DFT results

| Crystal | Space group | Case | experiment | Functional | Remark | Atomic volume [Å3/atom] |
|---|---|---|---|---|---|---|
| rhombohedral Mn₄Ir₂Co | R-3m | - | - | DFT-PBEsol | - | 14 |
| cubic perovskite CsCaH₃ | - | - | - | DFT (r2SCAN) | - | 20 |
| orthorhombic Zn₂GaMg | Pmma | -2% uniaxial strain along [001] | - | MACE-MPA-0 (machine-learned potential) | - | 17 |
| tetragonal ordered CdSe₀.₂Te₀.₈ | I-4m2 | - | - | DFT-PBEsol | - | 33 |
| rhombohedral Sr₈AuN₄ | R-3m | - | - | PET-OMAD-S (machine-learned potential) | - | 28 |
| HgCd4SSe4 | R3m | - | - | DFT (r2SCAN) | - | 28 |
| tetragonal Ag₂MgSiO₄ | I-4 | - | - | PET-MAD-S 1.6 (machine-learned potential) | - | 13 |
| cubic Ti | Fm-3m | - | Ti (P63/mmc): volume = 17.66 Å³/atom (diffraction) | rMS-RPBEl | - | 18 |
| monoclinic Ba₂LaNbO₆ | C2/m | - | volume = 16.10 Å³/atom (diffraction) | DFT (r2SCAN) | - | 16 |
| tetragonal MgCoMn₂B | P4/mmm | - | - | DFT (r2SCAN) | - | 13 |
| Fe2CoPt3 | P2/m | - | - | optPBE-vdW | - | 14 |
| tetragonal MnV₅Cr₂ | I4/mmm | - | - | SevenNet-l3i5 (machine-learned potential) | - | 12 |
| beta-MoGe₂ | - | +3% uniaxial strain along [100] | unstrained MoGe2 (Pnma): volume = 15.65 Å³/atom (diffraction) | PET-OMat-S (machine-learned potential) | - | 16 |
| monoclinic H₈Zn₃P₂O₁₂ | P2₁/c | - | H8Zn3P2O12 (Pnma): volume = 9.72 Å³/atom (diffraction) | PBEsol+U | - | 8 |
| trigonal ordered Ta₀.₂₅Nb₀.₇₅Ni₂ | P3m1 | - | - | PET-OMAD-S (machine-learned potential) | - | 13 |
| MoV3O8 | P2/m | - | - | PET-OMat-S (machine-learned potential) | doubtful: it relaxed to a cell whose proportions differ from the given one's by over 8% | 11 |
| orthorhombic ordered Hg₀.₇₅Zn₀.₂₅S | Amm2 | - | - | PET-MAD-S 1.6 (machine-learned potential) | - | 24 |
| Ir2Rh4Al3Ga3 | Pmmm | +1.6% uniaxial strain along [100] | - | HSE12 | - | 13 |
| tetragonal BaAuZn₂Ga | I4mm | - | - | hybrid DFT (HSE06) | - | 23 |
| trigonal VMo₂Si₃C₆ | P3m1 | +1% uniaxial strain along [1-100] | - | DFT-PBEsol | - | 11 |
| tetragonal Ta₄MoIr₃ | I4/mmm | - | - | DFT-PBEsol | - | 16 |
| D022 TaPd₃ | - | +1% biaxial strain in the (110) plane | unstrained TaPd3 (I4/mmm): volume = 15.01 Å³/atom (diffraction) | SevenNet-l3i5 (machine-learned potential) | - | 16 |
| Pb2SeTe | Pmn21 | - | - | r2SCAN+rVV10 | - | 32 |
| orthorhombic CdZn₄S₂Se₃ | Imm2 | -3% biaxial strain in the (100) plane | - | Stillinger-Weber (force field) | - | 22 |
| trigonal CoNi₂Al₃ | P-3m1 | - | - | r2SCAN+rVV10 | - | 12 |
| monoclinic Sr₂TiIrO₆ | C2/m | - | - | DFT (r2SCAN) | - | 12 |
| AgHBr2 | I4/mcm | - | - | MACE-MPA-0 (machine-learned potential) | - | 21 |
| monoclinic TaPt₃Se₈ | C2/m | -1.6% uniaxial strain along [001] | - | HSE06+D3(BJ) | - | 20 |
| VNi5 | C2/m | - | - | DFT (r2SCAN) | - | 11 |
| monoclinic CGeSi₃ | C2/m | at 16 GPa | - | MACE-MPA-0 (machine-learned potential) | - | 14 |
| tetragonal K₂HgSiTe₄ | I-42m | +1.5% uniaxial strain along [001] | - | hybrid DFT (HSE06) | - | 34 |
| hexagonal PdS | P6₃/mmc | -2% biaxial strain in the (0001) plane | unstrained PdS (P42/m): volume = 17.08 Å³/atom (diffraction) | DFT (r2SCAN) | - | 16 |